Simulation summary

We ran HSE06@PBE on CdI2-type magnesium bromide ((0001) plane strained biaxially by +1%) and found that its calculated minimum direct band gap is 5.410 eV. When unstrained MgBr2 (P-3m1) is measured, the band gap is 8.2 eV.
We ran r2SCAN+D3(BJ)-ATM on hexagonal ordered W0.5Mo0.5SSe in No. 187 ((0001) plane strained biaxially by +1%) and found that its calculated minimum direct band gap is 1.019 eV. Experiment gives W0.5Mo0.5SSe (alloy, P63/mmc) an optical gap of 1.74 eV (nanostructure, UV-Vis absorbance).
We ran GW (G0W0 from PBE) on cubic indium fluoride in No. 221 and found that its calculated minimum direct band gap is 8.148 eV. In the lab, InF3 (R-3c) shows a band gap of 8.2 eV.
When Zn2STe in R3m is calculated with HSE06, the calculated minimum direct band gap is 1.245 eV.
We ran LAK on monoclinic As3Ga2AlN6 in No. 8 and found that its calculated minimum direct band gap is 1.768 eV.
We ran r2SCAN on trigonal Mg2ZnO3 in No. 164 and found that its calculated minimum direct band gap is 2.875 eV.
We ran PBE on orthorhombic TiSi2O6 in No. 21 (in the unit cell of SnSi2O6) and found that its calculated minimum direct band gap is 4.087 eV.
We ran GW (G0W0 from PBE) on trigonal GaAl2P3 in No. 156 (-2.4% biaxial (0001) strain at constant perpendicular cell length) and found that its calculated minimum direct band gap is 3.414 eV.
When trigonal ordered ZrS1.5Se0.5 in No. 156 is calculated with HSE06, the calculated minimum direct band gap is 1.789 eV.
We ran PBE0@PBE on rhombohedral SnSi6Ge7 in No. 146 ((0001) plane strained biaxially by -1.6%) and found that its calculated minimum direct band gap is 2.627 eV.
When monoclinic ordered Sn0.25Ge0.75O2 in No. 3 (ε_[001] = +2%, uniaxial) is calculated with PBEsol, the calculated minimum direct band gap is 1.470 eV.
We ran HSE06@PBE on B1 zinc oxide (shear strain of +4.5% between the [110] and [001] directions) and found that its calculated minimum direct band gap is 3.215 eV. Experiment gives unstrained ZnO (P63mc) a band gap of 3.4 eV (0 K).